DFT results

delafossite AgAlO2 (space group R-3m)
functional: PET-OMat-S (machine-learned potential)
lowest optical phonon frequency at Γ (imaginary shown as negative): 104.5 cm⁻¹

epsilon-iron monosilicide (space group No. 198), under 6 GPa pressure
functional: LDA
lowest optical phonon frequency at Γ (imaginary shown as negative): 221.0 cm⁻¹

hcp silver
functional: PET-OMat-S (machine-learned potential)
lowest optical phonon frequency at Γ (imaginary shown as negative): 66.90 cm⁻¹

trigonal intermetallic Zr₁₀Al₇ (space group No. 162)
functional: PET-OMat-S (machine-learned potential)
lowest optical phonon frequency at Γ (imaginary shown as negative): 24.36 cm⁻¹

monoclinic strontium zirconium tin oxide Sr₂ZrSnO₆ (space group No. 12)
functional: SevenNet-0 (machine-learned potential)
lowest optical phonon frequency at Γ (imaginary shown as negative): 74.64 cm⁻¹

cubic perovskite potassium magnesium fluoride (space group No. 221), +1.2% (001) biaxial strain
functional: PBE
lowest optical phonon frequency at Γ (imaginary shown as negative): 136.8 cm⁻¹
ε_∞ (isotropic average): 2.043
mean long-wavelength refractive index: 1.429
double refraction (n_e − n_o): -0.002
experimental value: unstrained KMgF3 (Pm-3m): electronic permittivity 1.85 (single crystal, infrared reflectivity at room temperature), refractive index 1.392 (at 589 nm)

tetragonal intermetallic BeAu₂ (space group No. 139)
functional: optB88-vdW
remark: doubtful
lowest optical phonon frequency at Γ (imaginary shown as negative): 86.57 cm⁻¹

rhombohedral magnesium cadmium zinc oxide Mg₂CdZn₂O₅ (space group No. 160)
functional: MACE-MPA-0 (machine-learned potential)
lowest optical phonon frequency at Γ (imaginary shown as negative): 46.13 cm⁻¹

trigonal BiSbS₂ (space group No. 156)
functional: PET-OMat-S+D3(BJ) (machine-learned potential)
lowest optical phonon frequency at Γ (imaginary shown as negative): 18.02 cm⁻¹

hexagonal intermetallic Re₃Co₃Pt₂ (space group No. 187)
functional: PET-OMat-S (machine-learned potential)
lowest optical phonon frequency at Γ (imaginary shown as negative): 78.28 cm⁻¹

hexagonal Ga₂SeS (space group No. 187)
functional: PBE+D3(BJ)
lowest optical phonon frequency at Γ (imaginary shown as negative): 20.66 cm⁻¹

tetragonal tin silicide SnSi₃ (space group No. 115), in the Si₃Ge lattice
functional: MACE-MPA-0 (machine-learned potential)
lowest optical phonon frequency at Γ (imaginary shown as negative): 63.03 cm⁻¹

rhombohedral scandium aluminum nitride ScAlN₂ (space group No. 166)
functional: PBE
lowest optical phonon frequency at Γ (imaginary shown as negative): 205.2 cm⁻¹
ε_∞ (isotropic average): 8.032

rhombohedral intermetallic Ca₂Hg₃Sn (space group No. 166)
functional: PBE+D3(BJ)
lowest optical phonon frequency at Γ (imaginary shown as negative): -39.39 cm⁻¹

KCaBi (space group P4/nmm)
functional: SevenNet-0 (machine-learned potential)
lowest optical phonon frequency at Γ (imaginary shown as negative): 41.15 cm⁻¹

rhombohedral cadmium indium aluminum oxide CdInAlO₄ (space group No. 160)
functional: LDA
lowest optical phonon frequency at Γ (imaginary shown as negative): 68.61 cm⁻¹